Calculated properties

- hexagonal rubidium silver telluride Rb3AgTe in P6_3/m, hexagonal: hybrid DFT (HSE06) (remark: without LO-TO splitting) highest optical phonon frequency at Γ 182 cm^-1
- rhombohedral intermetallic TaMo6 in R-3m, rhombohedral, (0001)-plane biaxial strain: +2%: EAM (force field) (remark: without LO-TO splitting) highest optical phonon frequency at Γ 254 cm^-1
- tetragonal intermetallic Y4FeRuNi2 in I4/mmm, tetragonal, (110)-plane biaxial strain: -0.75%: DFT (r2SCAN) (remark: without LO-TO splitting) highest optical phonon frequency at Γ 223 cm^-1
- orthorhombic intermetallic TaNb4Mo in Cmmm, orthorhombic, uniaxially strained by +2% along [100]: DFT (PBEsol) (remark: without LO-TO splitting) highest optical phonon frequency at Γ 231 cm^-1
- cubic intermetallic CaZrRhAl in F-43m, cubic: PET-OMat-S (machine-learned potential) (remark: without LO-TO splitting) highest optical phonon frequency at Γ 291 cm^-1
- tetragonal Pb2ScNbO6 (lead scandium niobate) in P4/mmm, tetragonal: DFT (r2SCAN) (remark: without LO-TO splitting) highest optical phonon frequency at Γ 751 cm^-1
- BaScSe2F in P4/mmm: PET-MAD-S 1.6 (machine-learned potential) (remark: without LO-TO splitting) highest optical phonon frequency at Γ 342 cm^-1
- orthorhombic intermetallic NbRuIrCu in Pmmm, orthorhombic: hybrid DFT (HSE06) (remark: without LO-TO splitting) highest optical phonon frequency at Γ 231 cm^-1
- tetragonal yttrium zirconium phosphide Y2ZrP3 in I4/mmm, tetragonal, (001)-plane biaxial strain: -0.5%: hybrid DFT (HSE06) (remark: without LO-TO splitting) highest optical phonon frequency at Γ 338 cm^-1
- CuSi2 in Fm-3m: DFT (r2SCAN) (remark: without LO-TO splitting) highest optical phonon frequency at Γ 237 cm^-1
- cubic intermetallic Pd3Zn in Pm-3m, cubic: DFT (PBEsol) (remark: without LO-TO splitting) highest optical phonon frequency at Γ 229 cm^-1
- Mg2STe in P3m1, at 4 GPa: DFT (PBEsol) (remark: without LO-TO splitting) highest optical phonon frequency at Γ 380 cm^-1
- tetragonal Li3PO4 (lithium phosphate) in I-42m, tetragonal: DFT (r2SCAN) (remark: without LO-TO splitting) highest optical phonon frequency at Γ 1010 cm^-1 [measured: Li3PO4 (Pnma): highest zone-centre phonon = 1153 cm⁻¹ (powder, infrared absorption)]
- monoclinic Al2Cs2P2S in C2/m, monoclinic, (001)-plane biaxial strain: +2%: DFT (PBEsol) (remark: without LO-TO splitting) highest optical phonon frequency at Γ 413 cm^-1
- tetragonal cadmium zinc sulfide Cd4ZnS5 in I-4m2, tetragonal: SevenNet-0 (machine-learned potential) (remark: without LO-TO splitting) highest optical phonon frequency at Γ 278 cm^-1
- rhombohedral Al3InP2As2 in R3m, rhombohedral, +2% biaxial strain in (0001), no Poisson relaxation: DFT (r2SCAN) (remark: without LO-TO splitting) highest optical phonon frequency at Γ 440 cm^-1
- TiSSe in P63mc, on the lattice of SnSSe: rVV10 (remark: without LO-TO splitting) highest optical phonon frequency at Γ 269 cm^-1
- cubic scandium rhodium telluride ScRhTe in F-43m, cubic: optB86b-vdW (remark: without LO-TO splitting) highest optical phonon frequency at Γ 224 cm^-1
- rhombohedral Ba4As2HBr in R-3m, rhombohedral: DFT (r2SCAN) (remark: without LO-TO splitting) highest optical phonon frequency at Γ 596 cm^-1
- rhombohedral WK3O3F3 in R3, rhombohedral: CHGNet 0.3.0 (machine-learned potential) (remark: without LO-TO splitting) highest optical phonon frequency at Γ 859 cm^-1
- Sc2CH2 in P-3m1: DFT (PBEsol) (remark: without LO-TO splitting) highest optical phonon frequency at Γ 1145 cm^-1
- tetragonal Al2B3N5 in I-4m2, tetragonal, under 2.5 GPa: DFT (PBEsol) (remark: without LO-TO splitting) highest optical phonon frequency at Γ 1128 cm^-1
- rhombohedral Al4ZnAs4S in R3m, rhombohedral, (0001)-plane biaxial strain: +2.4%: DFT (r2SCAN) (remark: without LO-TO splitting) highest optical phonon frequency at Γ 447 cm^-1
- ZB gallium arsenide, applied [001]–[110] shear of +2.25%: AM05 (remark: without LO-TO splitting) highest optical phonon frequency at Γ 269 cm^-1 [measured: unstrained GaAs (F-43m): highest zone-centre phonon = 269.1 cm⁻¹ (polycrystal, 295 K, micro-Raman)]